Calculated properties

Calculations on Cu2CdSiO4 [C2/m] with HSE06 hybrid DFT yield a theoretical smallest direct gap of 2.726 eV, a hole mass (harmonic mean over directions) of 1.646 m_e, a shear modulus (Hill average) of 51.17 GPa, a Young's modulus (Hill average) of 137.7 GPa, a Poisson's ratio (Hill average) of 0.346 and a longitudinal speed of sound in a polycrystal of 6.064 km/s.

Calculations on Mg4SSe3 [Pm-3m] with HSE06 hybrid DFT yield a theoretical smallest direct gap of 2.800 eV.

With HSE06 hybrid DFT, we obtain for SnSrAg$_{2}$Cl$_{6}$ [R3] a theoretical smallest direct gap of 4.549 eV, a hole mass (harmonic mean over directions) of 4.078 m_e, a shear modulus (Hill average) of 6.12 GPa, a Young's modulus (Hill average) of 16.79 GPa, an elastic constant C11 of 32.37 GPa and an elastic constant C12 of 20.38 GPa.

With DFT (PBEsol), we obtain for gallium(III) oxide [R$\bar{3}$] a theoretical smallest direct gap of 2.921 eV. Measurements on Ga2O3 (β, C2/m) find a smallest direct gap of 4.9 eV (ARPES).

Calculations on yttrium nitride [P6$_{3}$/mmc] (shear strain of +3% between the [1$\bar{1}$00] and [11$\bar{2}$0] directions) with GW (G0W0 from PBEsol) yield a theoretical smallest direct gap of 1.856 eV. Experimentally, unstrained YN (Fm-3m) has a smallest direct gap of 1.45 eV (powder, optical absorption edge).

Calculations on TlKS$_{3}$ [Cmc2$_{1}$] (shear strain of +3.38% between the [001] and [010] directions) with DFT (PBEsol) yield a theoretical smallest direct gap of 0.811 eV.

Calculations on ordered Ga$_{0.25}$Al$_{0.75}$P$_{0.25}$As$_{0.75}$ [Amm2] (under biaxial strain of -3% in the (001) plane) with M05-2X yield a theoretical smallest direct gap of 4.146 eV.

Calculations on ZrCa$_{2}$O$_{4}$ [Pbam] with r2SCAN meta-GGA yield a theoretical smallest direct gap of 4.371 eV.

Calculations on ordered In$_{0.75}$Al$_{0.25}$As$_{0.25}$Sb$_{0.75}$ [Pm] with SCAN0 yield a theoretical smallest direct gap of 0.886 eV.

Calculations on ordered Ga$_{0.5}$Al$_{0.5}$P$_{0.25}$As$_{0.75}$ [Amm2] with GW (G0W0 from HSE06) yield a theoretical smallest direct gap of 2.182 eV.

With GW (G0W0 from HSE06), we obtain for CaClI [C2/m] (+1.5% uniaxial strain along [001]) (remark: doubtful: the step to a band edge, which was taken from another method's bands, may not hold here) a theoretical smallest direct gap of 6.576 eV.

Calculations on half-Heusler lithium zinc phosphide (biaxially strained by -3% in the (111) plane, cell otherwise fixed) with DD-RSH-CAM yield a theoretical smallest direct gap of 2.855 eV.

Calculations on InAl2AsSb2 [P3m1] with PBE0 yield a theoretical smallest direct gap of 1.043 eV.

With AM05, we obtain for SrLiP [P$\bar{6}$m2] (under biaxial strain of +1.2% in the (11$\bar{2}$0) plane) a theoretical smallest direct gap of 1.069 eV.

With HISS, we obtain for ordered Cd$_{0.75}$Zn$_{0.25}$Se [P3m1] (using the Cd$_{3}$ZnS$_{4}$ cell parameters) a theoretical smallest direct gap of 2.390 eV.

Calculations on ordered Cs$_{0.5}$Na$_{0.5}$MgAs$_{0.75}$P$_{0.25}$ [I4mm] (at a pressure of 4 GPa) with HSE12s yield a theoretical smallest direct gap of 1.784 eV.